HSE gives NbAu2 in P6/mmm (at 12 GPa) a V/N of 16 Å³/atom. As measured, NbAu2 (P6/mmm) at ambient pressure has a volume of 16.69 Å³/atom (diffraction).
HSE gives WSe3 in Im-3 a V/N of 22 Å³/atom.
rVV10 gives Zr₂SSe₂Te in No. 6 (+2.4% uniaxial deformation along [001]) a V/N of 27 Å³/atom.
r2SCAN+SOC gives TiMoCN in No. 174 a V/N of 11 Å³/atom.
SevenNet-0 (machine-learned potential) gives ZrSe in No. 186 a V/N of 24 Å³/atom.
vdW-DF3-opt2 gives PbSc2SnO6 in R3 a V/N of 13 Å³/atom.
r²SCAN gives SnGeSe₄ in No. 5 a V/N of 30 Å³/atom.
optB88-vdW predicts that TeO₃ (tellurium trioxide) in No. 167 has a V/N of 12 Å³/atom. Measurements on TeO3 (R-3c) find a volume of 11.35 Å³/atom (diffraction).
SevenNet-0 (machine-learned potential) predicts that Ni₂PtPd in No. 123 has a V/N of 13 Å³/atom.
r²SCAN predicts that Hf₂ZrRu₃Fe₃Si₃ in No. 44 has a V/N of 14 Å³/atom.
GGA-PBEsol gives Ni₄In₅Sn₃ in No. 215 a V/N of 19 Å³/atom.
GGA-PBEsol gives Cs₂PbSe₂O₈ in No. 166 a V/N of 18 Å³/atom.
PBEsol+D3(BJ) predicts that GaCl2Br in C2/m (at 6 GPa) has a V/N of 22 Å³/atom.
PET-OMAD-S (machine-learned potential) gives wurtzite gallium(III) phosphide (under biaxial strain of +0.5% in the (112̄0) plane) a V/N of 20 Å³/atom. Experimentally, unstrained GaP (F-43m) has a volume of 20.24 Å³/atom (diffraction).
MACE-MPA-0 (machine-learned potential) gives Cu₂ZnGa₂Se₅ in No. 8 a V/N of 23 Å³/atom.
r²SCAN gives Ag₂Se (silver(I) selenide) in No. 164 a V/N of 21 Å³/atom. As measured, Ag2Se (P212121) has a volume of 19.86 Å³/atom (290 K, diffraction).
DFT-LDA gives MgCdZn₂O₄ in No. 25 a V/N of 12 Å³/atom.
r2SCAN+D3(BJ) predicts that CsCd₂BO₃Cl₂ in No. 155 has a V/N of 27 Å³/atom.
HISS+SOC predicts that Na₂CaHfTe₄ in No. 10 (under biaxial strain of -2.4% in the (001) plane) has a V/N of 30 Å³/atom.
r2SCAN+D3(BJ)-ATM predicts that CsOsF₆ (cesium hexafluoroosmate(V)) in No. 148 (-3% uniaxial deformation along [11̄00]) has a V/N of 17 Å³/atom.
rVV10 predicts that LuAlBr₅Cl in No. 1 has a V/N of 29 Å³/atom.
HSE03+SOC gives BiInF₄ in No. 15 a V/N of 21 Å³/atom.
PET-OMAD-S (machine-learned potential) predicts that ScNiC2 in Amm2 has a V/N of 10 Å³/atom.
MACE-MPA-0 (machine-learned potential) gives Mn₃RuSn₈ in No. 89 a V/N of 20 Å³/atom.